We ran HSE12s on the (11$\bar{2}$0) facet of SrMg$_2$P$_2$ [P$\bar{3}$m1] (6.4 Å thick film) and found that its theoretical band gap is 1.49 eV. When the (100) facet of Hf$_2$RuSi$_2$ [P4/mbm] (9.4 Å thick film) is calculated with TM, the theoretical band gap is 0.00 eV. We ran HSE06 hybrid DFT on Ga$_2$Al$_2$Te$_5$Se [P1] and found that its theoretical band gap is 1.47 eV. We ran HSE06 hybrid DFT on the (010) facet of SrAg$_2$GaSn [Imm2] (4.5 Å thick film) and found that its theoretical band gap is 0.00 eV. When the (11$\bar{2}$0) facet of corundum-type titanium(III) oxide [R$\bar{3}$c] (5.0 Å thick film) is calculated with r2SCAN meta-GGA, the theoretical band gap is 0.00 eV. Experiment gives bulk Ti2O3 (corundum, R-3c) a band gap of 0.1 eV (earlier experiment). When YPdGa$_2$ [Cmcm] is calculated with vdW-DF3-opt1, the theoretical band gap is 0.00 eV. When the (010) surface of CoPdNi3 [Cm] (3.8 Å film) is calculated with HSE06 hybrid DFT, the theoretical band gap is 0.00 eV. We ran HSE06 hybrid DFT on the (110) facet of V$_2$Mo$_{13}$ [P$\bar{1}$] (8.3 Å thick film) and found that its theoretical band gap is 0.00 eV. When the (010) facet of La$_2$PtPd$_2$ [Immm] (13.3 Å thick film) is calculated with r2SCAN+SOC, the theoretical band gap is 0.00 eV. We ran rMS-RPBEl on MgZr$_3$Ru$_2$ [P4/mmm] and found that its theoretical band gap is 0.00 eV. We ran HSE06 hybrid DFT on Ta3B2 [P4/mbm] and found that its theoretical band gap is 0.00 eV. When the (010) facet of MgSn$_5$Te$_6$ [C2/m] (19.8 Å thick film) is calculated with rSCAN, the theoretical band gap is 0.46 eV. When the (010) surface of CuZnGaSe3 [Cm] (7.9 Å film) is calculated with HSE06 hybrid DFT, the theoretical band gap is 2.32 eV. We ran HSE06 hybrid DFT on the (100) facet of Rh$_4$CoNi$_5$ [C2/m] (12.8 Å thick film) and found that its theoretical band gap is 0.00 eV. When the (010) facet of Ga$_2$Al$_2$AsSb$_3$ [Cm] (4.3 Å thick film) is calculated with DFT (PBEsol), the theoretical band gap is 1.31 eV. We ran HSE06 hybrid DFT on the (010) facet of PtSbSe [Pmn2$_1$] (10.3 Å thick film) and found that its theoretical band gap is 0.00 eV.